First-principles data

Formula, Symmetry, Case, Functional, Remark, Result, experiment
Ba₂O₅Sb₂, No. 14, -, r2SCAN meta-GGA, -, mean electron effective mass 0.58 electron masses, -
Cd2Zn3O5, R3m, -, HSE06 hybrid DFT, -, calculated smallest direct gap 1.485 eV, "Cd0.4Zn0.6O (alloy, wurtzite, P63mc): optical gap = 2.95 eV (direct, electrodeposited polycrystalline film, optical transmission)"
Sn2Si3Ge3, Pm, -, vdW-DF3-opt2, -, energy of mixing from SnGe3 and SnSi3 in the Pmn21 structure 13.72 meV/atom, -
Al₄As₂NP, No. 82, -, r2SCAN meta-GGA, -, volume 18.3 Å³ per atom, -
Ta2VAlN2, P4/nmm, -, PET-MAD-S 1.6 (machine-learned potential), -, formation energy -0.83 eV per atom, -
Li₂O₃Pt, No. 12, +1.5% axial strain in the [100] direction, DFT (PBEsol), -, volume 9.3 Å³ per atom, -
PbSSeSn, No. 25, -, DFT (PBEsol), -, lowest optical phonon at the zone centre (negative if imaginary) -90.65 cm⁻¹, -
Ge₂W, No. 139, -, r2SCAN+rVV10, -, density of states within about 0.2 eV of the Fermi level 0.204 states/eV per atom; mean Fermi velocity 4.722 10⁵ m/s, -
ScIn5N6, P3m1, -, DFT-LDA, -, calculated smallest direct gap 0.304 eV, -
La₄O, No. 221, (110) in-plane biaxial strain of -0.8%, r2SCAN+D4, -, volume 27.5 Å³ per atom, -
InLiTe₂, No. 156, -, HSE06 hybrid DFT, -, calculated smallest direct gap 1.550 eV, "InLiTe2 (tetragonal, I-42d): band gap = 1.5 eV (direct)"
AlAs₂In₂N, No. 156, -, rev-vdW-DF2, -, formation energy -0.18 eV per atom, -
CSi₅, No. 119, (001) in-plane biaxial strain of +1.5%, HSE06 hybrid DFT, doubtful, calculated smallest direct gap 0.225 eV, -
AlAs₄Ga₂In, No. 12, -, DFT-LDA, -, formation energy -0.06 eV per atom, -
Ir₂MgTa, No. 225, -, HSE06 hybrid DFT, -, lowest optical phonon at the zone centre (negative if imaginary) 94.98 cm⁻¹, -
Al₃CoMg₂, No. 194, -, r2SCAN+rVV10, -, volume 15.9 Å³ per atom, -
InGeSb2, R-3m, -, r2SCAN meta-GGA, without LO-TO splitting, highest zone-center phonon frequency 135 cm⁻¹, -
As₂BaNiPt, No. 119, -, r2SCAN meta-GGA, -, density of states within about 0.2 eV of the Fermi level 0.736 states/eV per atom, -
Ni₆TaV, No. 65, -, PBEsol+DMFT, -, largest lasting moment of a d shell in the paramagnet 0.355 μB; largest instantaneous moment of a d shell 1.928 μB; mass enhancement of the quasiparticles 1.372, -
Al₆As₄GaSb₃, No. 12, -, HSE06 hybrid DFT, -, volume 20.5 Å³ per atom, -
BaBrLuO₆, No. 149, -, DFT (PBEsol), doubtful, mean electronic relative permittivity 4.100; long-wavelength refractive index (mean over directions) 2.025, -
Cl₆CsInK₂, No. 146, (0001) in-plane biaxial strain of -2%, SG4, -, mean electronic relative permittivity 2.507; long-wavelength refractive index (mean over directions) 1.583; birefringence (extraordinary less ordinary index) 0.000, -
Hg₂MgSe₃, No. 36, -, DFT (PBEsol), -, shear modulus (Hill average) 13.74 GPa; Young's modulus (Hill average) 37.71 GPa; highest zone-centre vibration of the computed cell 274.7 cm⁻¹; Poisson's ratio (Hill average) 0.372; longitudinal speed of sound in a polycrystal 3.205 km/s; transverse speed of sound in a polycrystal 1.446 km/s, -
Cd₂MnSe₃, No. 186, -, DFT (PBEsol), not the ground state, volume 26.9 Å³ per atom, -
rhombohedral Bi, R-3m, +1.5% uniaxial strain along [1-100], BEEF-vdW, -, volume 39.0 Å³ per atom, unstrained Bi (R-3m): volume = 35.38 Å³/atom (diffraction)
Hf₂NbSe₂Te₄, No. 156, -, r2SCAN+D3(BJ), -, lattice constant a 3.791 Å; lattice constant c 19.87 Å; density 7.507 g/cm³; mean distance to the nearest neighbour 2.781 Å; shortest distance from Se to its first shell of neighbours 2.677 Å; longest distance from Se to its first shell of neighbours 2.678 Å, -
Heusler AlCu₂Ti, -, (110) in-plane biaxial strain of +1%, r2SCAN meta-GGA, without LO-TO splitting, highest zone-center phonon frequency 301 cm⁻¹, -
InMg₂NbO₆, No. 146, in the unit cell of Mg₂LaNbO₆, r2SCAN meta-GGA, without LO-TO splitting, highest zone-center phonon frequency 712 cm⁻¹, -
AlBaN₃Si, No. 4, -, PET-MAD-S 1.6 (machine-learned potential), -, shear modulus (Hill average) 112.2 GPa; Young's modulus (Hill average) 272.9 GPa; Poisson's ratio (Hill average) 0.217; longitudinal speed of sound in a polycrystal 7.800 km/s; transverse speed of sound in a polycrystal 4.691 km/s; elastic Debye temperature 661.5 K, -
F₆FeSc, No. 148, -, DFT (PBEsol), -, bulk modulus 13 GPa, -
Lu₂S₇Zr₂, No. 227, -, DFT-LDA, -, volume 21.8 Å³ per atom, -
ordered In₀.₈Al₀.₂As, No. 160, -, DFT (PBEsol), -, volume 27.1 Å³ per atom, -